Computed values

* Cu3Ir4O12 (Im-3): r2SCAN+U (remark: the magnetic order is undecided) max. atomic moment 0.63 μB, magnetization 0.47 T, magnitude of the spin polarization at the Fermi level 27 %, magnetic energy difference ΔE = E_other − E_FM (lowest-energy other order) 2 meV per magnetic atom
* Sc2MnAlBi (P2/m): r2SCAN+rVV10 (remark: the magnetic order is undecided) max. atomic moment 3.73 μB, magnetization 0.35 T, magnitude of the spin polarization at the Fermi level 22 %, magnetic energy difference ΔE = E_other − E_FM (lowest-energy other order) 1 meV per magnetic atom
* Ni2HfZrS6 (P3m1): r2SCAN+rVV10 (remark: the magnetic order is undecided) max. atomic moment 1.13 μB, magnetization 0.01 T, magnitude of the spin polarization at the Fermi level 26 %
* ZrVTe4 (P21/m): r2SCAN+rVV10 max. atomic moment 2.45 μB, magnetization 0.00 T, magnitude of the spin polarization at the Fermi level 0.00 %, magnetic energy difference ΔE = E_other − E_FM (lowest-energy other order) -42 meV per magnetic atom
* tetragonal Mn3Ge (I4/mmm): DFT-r2SCAN max. atomic moment 3.60 μB, magnetization 0.27 T, magnitude of the spin polarization at the Fermi level 57 %, magnetic energy difference ΔE = E_other − E_FM (lowest-energy other order) -153 meV per magnetic atom; vs observed: ordered moment = 1.9 μB (D0_22, for Mn, 298 K, composition Mn3.4Ge, site II), saturation magnetisation = 0.09 T (D0_22, 298 K)
* Ba3GaTiN4 (Cmcm): DFT-r2SCAN (remark: the magnetic order is undecided) max. atomic moment 0.04 μB, magnetization 0.04 T, magnitude of the spin polarization at the Fermi level 10 %
* CsFeO2 (P42/ncm): r2SCAN+U max. atomic moment 3.72 μB, magnetization 0.00 T, magnetic energy difference ΔE = E_other − E_FM (lowest-energy other order) -301 meV per magnetic atom; vs observed: CsFeO2 (Pbca): ordered moment = 3.9 μB (for Fe, neutron powder diffraction)
* RhVOF4 (P-1): r2SCAN+U (remark: the magnetic order is undecided) max. atomic moment 1.54 μB, magnetization 0.27 T, magnetic energy difference ΔE = E_other − E_FM (lowest-energy other order) 0.0 meV per magnetic atom
* SrCoMoN3 (Pna21): DFT-r2SCAN max. atomic moment 1.78 μB, magnetization 0.28 T, magnitude of the spin polarization at the Fermi level 100 %, magnetic energy difference ΔE = E_other − E_FM (lowest-energy other order) 17 meV per magnetic atom
* CaLaCo2N2 (P-4m2): DFT-r2SCAN max. atomic moment 1.22 μB, magnetization 0.00 T, magnitude of the spin polarization at the Fermi level 0.00 %, magnetic energy difference ΔE = E_other − E_FM (lowest-energy other order) -26 meV per magnetic atom
* Fe6Zn (R-3): DFT-r2SCAN max. atomic moment 2.72 μB, magnetization 2.16 T, magnitude of the spin polarization at the Fermi level 54 %, magnetic energy difference ΔE = E_other − E_FM (lowest-energy other order) 81 meV per magnetic atom
* CuZn2FeTe4 (I-42m): r2SCAN+rVV10 max. atomic moment 3.52 μB, magnetization 0.00 T, magnetic energy difference ΔE = E_other − E_FM (lowest-energy other order) -120 meV per magnetic atom